Simulation summary

BPS4 (I-4) by r²SCAN+rVV10 → calculated band gap E_g 2.72 eV; vs lab value: BPS4 (alloy, Ibam): band gap = 3.3 eV (UV-vis-NIR spectroscopy)